Computed values

Task: estimate the GGA-PBEsol result for Cd3HgS4 in R3m (+1% biaxial strain in the (11-20) plane).
Answer: median energy of optical transitions 4.406 eV, strain energy 1.185 meV per atom and average in-plane stress (tensile positive) 0.888 GPa

Q: What does GGA-PBEsol give for CuAu<sub>3</sub>Co in C2/c (remark: not the ground state)?
A: The magnetic moment is 0.33 μ_B/atom.

Q: What does SevenNet-l3i5 (machine-learned potential) give for LaRhPtSi2 in P4/nmm?
A: The E<sub>f</sub> is -1.13 eV atom⁻¹.

Task: estimate the r²SCAN result for Co<sub>5</sub>Y<sub>2</sub>P<sub>2</sub> in P4/mmm (remark: doubtful).
Answer: density of states N(E) averaged over approximately E<sub>F</sub> ± 0.2 eV 0.392 states/eV per atom

Task: estimate the PET-OMat-S (machine-learned potential) result for Tl<sub>3</sub>Zn<sub>3</sub>Ag<sub>2</sub> in R32.
Answer: V/N 22.1 Å³/atom

Q: What does LDA give for Hg<sub>2</sub>Cd<sub>2</sub>MgSe<sub>5</sub> in C2/m (remark: doubtful: it includes the strain energy of another functional's geometry)?
A: The E<sub>f</sub> is -0.52 eV atom⁻¹.

Q: What does HSEsol give for SnUS in P4/nmm?
A: The V/N is 22.3 Å³/atom.

Task: estimate the r²SCAN result for WTa<sub>2</sub>SiC<sub>4</sub> in P3m1.
Answer: V/N 12.9 Å³/atom

Q: What does HSE06 give for Ti<sub>3</sub>TaSi<sub>2</sub> in Fmm2?
A: The density of states N(E) averaged over approximately E<sub>F</sub> ± 0.2 eV is 0.383 states/eV per atom.

Q: What does HSE06 give for MoPbBa<sub>2</sub>O<sub>6</sub> in C2/m?
A: The V/N is 16.0 Å³/atom.

Q: What does HSE06 give for GaCuZr in P6<sub>3</sub>/mmc?
A: The calculated energy gap is 0.00 eV.

Q: What does GGA-PBEsol give for MoPb<sub>3</sub>O<sub>6</sub> in C2/m ((001) in-plane biaxial strain of -3%)?
A: The V/N is 14.8 Å³/atom.

Q: What does GGA-PBEsol give for Nb4RhCu in Cmmm?
A: The V/N is 16.1 Å³/atom.

Task: estimate the HSE06+D3 result for Sb<sub>2</sub>Se<sub>2</sub>Te in R-3m (+1% axial strain in the [0001] direction).
Answer: V/N 28.9 Å³/atom
Experiment gives unstrained Sb2Se2Te (R3m) a volume of 28.79 Å³/atom (diffraction).

Task: estimate the OFR2 result for Pt<sub>3</sub>Ru in Pm-3m.
Answer: V/N 14.7 Å³/atom

Task: estimate the PET-MAD-S 1.6 (machine-learned potential) result for Al<sub>2</sub>NbMo<sub>3</sub>N<sub>2</sub> in P3m1.
Answer: V/N 12.9 Å³/atom

Task: estimate the PET-MAD-S 1.6+D3(BJ) (machine-learned potential) result for ZnWO4 in P2/c (+2% biaxial strain in the (010) plane, other dimensions held).
Answer: strain energy 9.772 meV per atom and average in-plane stress (tensile positive) 6.883 GPa

Task: estimate the HSE06 result for ZrP in P6<sub>3</sub>/mmc (keeping the NpP lattice).
Answer: calculated energy gap 0.00 eV

Q: What does LDA give for C4H6N4O3S2 in P-1 (remark: doubtful)?
A: The harmonic mean of the directional hole effective masses is 5.998 m_e.

Q: What does RPA@r²SCAN give for Al<sub>3</sub>Rh<sub>2</sub> in P-3m1?
A: The E<sub>f</sub> is -0.81 eV atom⁻¹.

Task: estimate the MACE-MPA-0+D3(BJ) (machine-learned potential) result for Bi<sub>4</sub>Sb<sub>2</sub>Se<sub>3</sub> in P-3m1 (remark: without LO-TO splitting).
Answer: highest phonon wavenumber at q = 0 (without LO–TO splitting) 145 cm^-1

Task: estimate the r²SCAN result for Ga<sub>2</sub>Sc<sub>3</sub>Al<sub>2</sub>N<sub>7</sub> in I4mm.
Answer: V/N 10.1 Å³/atom

Task: estimate the GGA-PBEsol result for Al<sub>3</sub>Ir<sub>2</sub>Mn in P4/mmm.
Answer: magnetic moment 0.26 μ_B/atom

Q: What does GGA-PBEsol give for NbSc<sub>2</sub>KO<sub>6</sub> in C2/m (remark: doubtful)?
A: The harmonic mean of the directional hole effective masses is 2.358 m_e.